Simulation summary

1. monoclinic PbS₂O₅ (No. 14), (001) plane strained biaxially by +3%: HSE06@PBE calculated smallest direct gap 5.003 eV
2. orthorhombic ordered Hf₀.₇₅Zr₀.₂₅O₂ (No. 38), uniaxial [100] strain of +1.6%: GW (G0W0 from PBEsol) calculated band gap 6.04 eV
3. Mg14CdSb (P-6m2): DFT-PBEsol volume 22.2 Å³/atom
4. hcp Ni, in the ferromagnetic phase: DFT-PBEsol density of states within about 0.4 eV of the Fermi level 1.662 states/eV per atom, spin polarisation near the Fermi level -69.50 %, largest spin moment on one atom 0.674 μB; vs observed: Ni (Fm-3m): ordered moment = 0.62 μB (for Ni, neutron scattering)
5. rhombohedral Sr₃CdIrO₆ (No. 167): DFT (LDA) net moment 0.07 μB/atom
6. NbMoO5 (Amm2), -1% biaxial strain in the (010) plane: DFT-PBEsol density of states within about 0.2 eV of the Fermi level 0.266 states/eV per atom, spin polarisation near the Fermi level 20.19 %, energy relative to the unstrained cell 3.511 meV/atom, mean in-plane stress, positive in tension -4.027 GPa
7. cubic LuYOsAg (No. 216): PBEsol+SOC calculated band gap 0.00 eV
8. alpha-GeSe, (100) plane strained biaxially by -2.4%: DFT (LDA) volume 20.4 Å³/atom; vs observed: unstrained GeSe (Pnma): volume = 22.57 Å³/atom (diffraction)
9. monoclinic YSc₂AlN₄ (No. 10), uniaxial [010] strain of -3%: PET-OMAD-S (machine-learned potential) volume 11.2 Å³/atom
10. tetragonal BaH₂ (No. 136): DFT-PBEsol calculated smallest direct gap 1.585 eV
11. orthorhombic SrHfO₃ (No. 74), (001) plane strained biaxially by -1.5%: DFT-PBE calculated smallest direct gap 4.022 eV; vs observed: SrHfO3 (Pnma): band gap = 6.1 eV (film, spectroscopic ellipsometry)
12. LiAgPbN2 (P-4m2): DFT-PBEsol shear modulus (Hill average) 34.84 GPa, Young's modulus (Hill average) 91.94 GPa, elastic constant C11 142.2 GPa, elastic constant C12 86.50 GPa, elastic constant C13 54.21 GPa, elastic constant C33 108.8 GPa
13. MoO₃, 2D slab, biaxially strained in plane by -0.8%: DFT-HSE06 calculated smallest direct gap 3.966 eV
14. hexagonal GeTe (No. 194): DFT (LDA) volume 25.8 Å³/atom; vs observed: GeTe (Fm-3m): volume = 26.81 Å³/atom (diffraction)
15. tetragonal BiFeO₃ (No. 99), (001) plane strained biaxially by -0.8%: LDA+U (remark: doubtful) hole mass (harmonic mean over directions) 1.254 m_e
16. spinel CdCr₂S₄ (No. 227): DFT-PBE lattice constant a 10.31 Å, density 4.177 g/cm³, mean distance to the nearest neighbour 2.437 Å, shortest distance from Cr to its first shell of neighbours 2.424 Å, longest distance from Cr to its first shell of neighbours 2.424 Å; vs observed: a = 10.21 Å (spinel), density = 4.23 g/cm³ (spinel, experimental density)
17. vacancy-ordered double perovskite Cs₂PtI₆: DFT-PBE bulk modulus 14 GPa
18. monoclinic Cu₆V₂O₇ (No. 14): PBE+U largest spin moment on one atom 1.120 μB
19. cubic double perovskite Ba₂CaMoO₆, (001) plane strained biaxially by -3%: HSE06@PBE calculated smallest direct gap 4.006 eV
20. cubic BaCaLuAsO₆ (No. 216): MACE-MPA-0 (machine-learned potential) (remark: without LO-TO splitting) top optical phonon 748 cm-1
21. monoclinic SnWO₅ (No. 6): PET-OMat-S (machine-learned potential) shear modulus (Hill average) 63.25 GPa, Young's modulus (Hill average) 160.7 GPa
22. ZrV3Si4 (Pm): DFT (LDA) density of states within about 0.2 eV of the Fermi level 0.807 states/eV per atom
23. tetragonal V₂Se₅ (No. 139), at 4 GPa: revPBE volume 32.6 Å³/atom
24. Sc₂Pb₂S₅, 2D slab: DFT-r2SCAN calculated band gap 0.89 eV